DFT results

Within HISS, the KVCl6 (1 1 0) surface [F-43m] (13.6 Å film) is found to have a conduction band minimum below the vacuum level of 6.27 eV. A two-dimensional crystal of GaS2 [P-1] (2 layers) was studied in rSCAN, where its conduction band minimum below the vacuum level equals 3.86 eV. the CaAgBi (10-10) surface [P6_3mc] (8.3 Å film) was studied in HSEsol, where its conduction band minimum below the vacuum level equals 3.98 eV. A (100) film of K2NaNbSe4 (about 12 Å thick (on the ordered crystal's own axes), with S for the outermost Se) was studied in HSE06, where its conduction band minimum below the vacuum level equals 3.45 eV. Within PBEsol, the SnSi8C (11-20) surface [R3m] (3.8 Å film) is found to have a conduction band minimum below the vacuum level of 4.43 eV. A sheet of ScTeI [Pmmn] (1 layer) was studied in r²SCAN+rVV10, where its conduction band minimum below the vacuum level equals 4.33 eV. the SrBeSbH (11-20) surface [P3m1] (8.4 Å film) was studied in LDA, where its conduction band minimum below the vacuum level equals 3.40 eV. the PbTe2 (0 0 1) surface [Pa-3] (11.4 Å film) was studied in r²SCAN+rVV10, where its conduction band minimum below the vacuum level equals 3.80 eV. A two-dimensional crystal of TaVMo2O11 [R3m] (1 layer) was studied in TASK (remark: doubtful), where its conduction band minimum below the vacuum level equals 7.24 eV. When SnS2 (P-3m1) is measured, the electron affinity is 4.16 eV (single crystal, 300 K, slight surface contamination, possible band bending, XPS and IPES). Within TASK, a two-dimensional crystal of tin disulfide (SnS2) [R-3m] (3 layers) is found to have a conduction band minimum below the vacuum level of 4.86 eV. Experimentally, the (110) surface of InP (F-43m) has an electron affinity of 4.4 eV ((110) face, derived from the photoelectric threshold). the zinc-blende indium phosphide (1 1 0) surface (18.7 Å film) was studied in HSE06, where its conduction band minimum below the vacuum level equals 3.93 eV. Within r2SCAN, a sheet of Al2B4N5P [R3] (1 layer) (remark: doubtful) is found to have a conduction band minimum below the vacuum level of 3.37 eV. Within HSEsol, the Y2Ge3N4O3 (1 0 0) surface [P-42_1m] (3.9 Å film) is found to have a conduction band minimum below the vacuum level of 2.42 eV. A sheet of CaZnAsCl [R-3m] (2 layers) was studied in optB86b-vdW, where its conduction band minimum below the vacuum level equals 4.14 eV. Within HSEsol, the LiTl2GaF6 (11-20) surface [P-3m1] (5.9 Å film) is found to have a conduction band minimum below the vacuum level of 2.10 eV. Within r2SCAN, a (1 0 0)-oriented surface of silver thioarsenate (Ag3AsS4) [Pmn2_1] (7.7 Å film) is found to have a conduction band minimum below the vacuum level of 4.19 eV. the SrInP (1 0 0) surface [Pnma] (3.7 Å film) was studied in SCAN+rVV10, where its conduction band minimum below the vacuum level equals 3.23 eV. Within r2SCAN, the Ga5NP4 (1 0 0) surface [Imm2] (5.6 Å film) is found to have a conduction band minimum below the vacuum level of 4.69 eV. the SrAu2SnSe4 (0 1 0) surface [I222] (11.8 Å film) was studied in PBEsol, where its conduction band minimum below the vacuum level equals 4.29 eV. Within PBEsol+D3(BJ), a two-dimensional crystal of In2Ga2Se3Te [Pm] (2 layers) (remark: doubtful) is found to have a conduction band minimum below the vacuum level of 4.61 eV. Within BEEF-vdW, the Ga3N2P (1 0 0) surface [Imm2] (10.2 Å film) is found to have a conduction band minimum below the vacuum level of 4.23 eV. Within r2SCAN, the Sr2OsH6 (1 1 0) surface [Fm-3m] (5.3 Å film) is found to have a conduction band minimum below the vacuum level of 1.48 eV. A sheet of Mo2SSe3 [Pmc21] (2 layers) was studied in LDA (remark: doubtful), where its conduction band minimum below the vacuum level equals 4.65 eV. A film with its surfaces parallel to the (101) planes of La3Ti2N6 (about 8 Å thick (on the ordered crystal's own axes), with Cr for the outermost Ti) was studied in r2SCAN, where its conduction band minimum below the vacuum level equals 3.58 eV.